Computed values

tetragonal Rh5Ni (P4/mmm, tetragonal) (uniaxial strain ∥ [001]: -2%) was studied in MACE-MPA-0 (machine-learned potential), where its lowest zone-centre optic mode frequency (negative when imaginary) equals 98.48 cm^-1. Within HISS, cubic Y2CuAu (Fm-3m, cubic) is found to have a calculated E_gap of 0.00 eV. Within HSE06, monoclinic ordered Cs0.25Rb0.75Br2 (Cm, monoclinic) is found to have a calculated lowest direct band-gap energy E_dir of 2.605 eV. Within PET-OMat-S (machine-learned potential), AlZr3Ti2 (P4/mmm) is found to have a c44 of 55.68 GPa, an isotropic Poisson ratio (VRH) of 0.336, a longitudinal sound speed in the polycrystalline material of 4.989 km s⁻¹, a transverse sound velocity v_t of the polycrystalline aggregate of 2.478 km s⁻¹ and a Debye temperature (elastic) of 304.7 K. Within HSE06, monoclinic ordered In0.5Ga0.5Sb0.75As0.25 (C2, monoclinic) is found to have a cell volume per atom of 30.2 Å^3/atom. Within r2SCAN, monoclinic ordered Ga0.5Al0.5Sb (C2/m, monoclinic) is found to have a mean distance between the antimony site and the 4 closest atoms of 2.719 Å. Within r2SCAN, tetragonal FrBa2F5 (I4/mmm, tetragonal) is found to have a lowest zone-centre optic mode frequency (negative when imaginary) of -61.62 cm^-1, a relative permittivity ε_r (electronic contribution, averaged over directions) of 2.347, a direction-averaged n(0) of 1.532 and an extraordinary minus ordinary refractive index of -0.020. monoclinic Cu2CdSnSSe3 (Cm, monoclinic) (uniaxial strain ∥ [010]: +1%) was studied in LDA, where its cell volume per atom equals 22.5 Å^3/atom. MgCdZn2 (I4/mmm) was studied in LDA (remark: doubtful), where its Fermi velocity averaged over the Fermi surface equals 11.66 10⁵ m/s. Within r2SCAN, tetragonal zirconium germanate (I41/amd, tetragonal) is found to have a highest Γ-point phonon frequency of the simulation cell of 905.3 cm^-1. Within PBEsol, tetragonal MgLa3Y2 (P4/mmm, tetragonal) (uniaxial strain ∥ [110]: -1.5%) is found to have an average transverse strain of 0.544 %. Within PET-OMat-S (machine-learned potential), cubic TiMnNiAl (F-43m, cubic) (remark: without LO-TO splitting) is found to have an ω_max(Γ) of 334 cm^-1. LaLuAg2Cu2Zn6 (Imm2) (-0.8% biaxial strain in the (010) plane) was studied in HSEsol, where its cell volume per atom equals 17.0 Å^3/atom. Within rVV10, trigonal BAl3N3Sb (P3m1, trigonal) is found to have a cell volume per atom of 14.0 Å^3/atom. tetragonal La6MnZnN2 (I4/mmm, tetragonal) (+1.2% isotropic strain within the (110) plane) was studied in vdW-DF2, where its calculated E_gap equals 0.00 eV. Within r2SCAN+D3(BJ), rhombohedral tungsten disulfide (uniaxial strain ∥ [1-100]: +1.2%) (remark: doubtful: the differences between the cells may be largely numerical noise or rounding) is found to have a c-axis component of the lattice thermal conductivity tensor at 300 K of 3.296 W m⁻¹ K⁻¹. In the lab, unstrained WS2 (P63/mmc) shows a thermal conductivity of 2.9 W/(m K) (along c, 295 K, frequency-domain thermoreflectance). hexagonal LaGaAl (P-6m2, hexagonal) was studied in vdW-DF3-opt1, where its formation energy per atom equals -0.61 eV per atom. Within PET-MAD-S 1.6 (machine-learned potential), trigonal ordered Sn0.2Si0.8C (P3m1, trigonal) is found to have a bulk elastic modulus of 195 GPa. Within LDA, trigonal Sr2CaTe3 (P-3m1, trigonal) is found to have a lowest zone-centre optic mode frequency (negative when imaginary) of 69.30 cm^-1. B4P2AsSb (Amm2) (at 5 GPa) was studied in GFN1-xTB (tight binding), where its cell volume per atom equals 12.9 Å^3/atom. rhombohedral Hf2GaC (R3m, rhombohedral) was studied in HSE06, where its calculated E_gap equals 0.00 eV. tetragonal In2PbF4 (I4/mmm, tetragonal) was studied in r2SCAN+rVV10, where its formation energy per atom equals -2.16 eV per atom. Within LDA, orthorhombic Lu3C (Immm, orthorhombic) is found to have a formation energy per atom of -0.20 eV per atom. Within rVV10, trigonal HgAlSF (P3m1, trigonal) is found to have a G_VRH of 10.35 GPa, an aggregate Young's modulus Y (VRH) of 26.81 GPa, a c11 of 64.00 GPa, a c12 of 19.66 GPa and a c13 of 7.23 GPa. hexagonal TiWSe2Te2 (P-6m2, hexagonal) (in the unit cell of NbWSe2Te2) was studied in rVV10, where its lowest zone-centre optic mode frequency (negative when imaginary) equals 18.15 cm^-1. tetragonal NiCo2In3 (P4/mmm, tetragonal) was studied in PBEsol+SOC, where its magnetization M equals 0.20 μ_B/atom. Within SOGGA, Sr2Mg2Ag4Al3In (Cm) is found to have a formation energy per atom of -0.22 eV per atom. Within rVV10, trigonal SnSeTe (P-3m1, trigonal) (+3% isotropic strain within the (0001) plane) is found to have a unit-cell edge length a of 4.374 Å, a c lattice constant of 10.76 Å, a ρ_calc of 6.060 g/cm3, a mean distance to the closest neighbouring atom of 3.020 Å, a d_min(Se–first shell) of 2.964 Å and a d_max from Se to its first coordination shell of 3.266 Å. tetragonal Fr2SnCl4 (I4/mmm, tetragonal) (in the unit cell of Fr2GeCl4) was studied in HSE06, where its calculated E_gap equals 1.54 eV. Within LDA, Ag2HgSiS4 (I-42m) is found to have a calculated E_gap of 0.29 eV. orthorhombic Nb5Mo3 (Pmm2, orthorhombic) was studied in PBEsol, where its room-temperature resistivity equals 6.4 μΩ-cm. tetragonal LaScP2 (P4/mmm, tetragonal) was studied in PBEsol (remark: doubtful), where its room-temperature resistivity equals 94.5 μΩ-cm.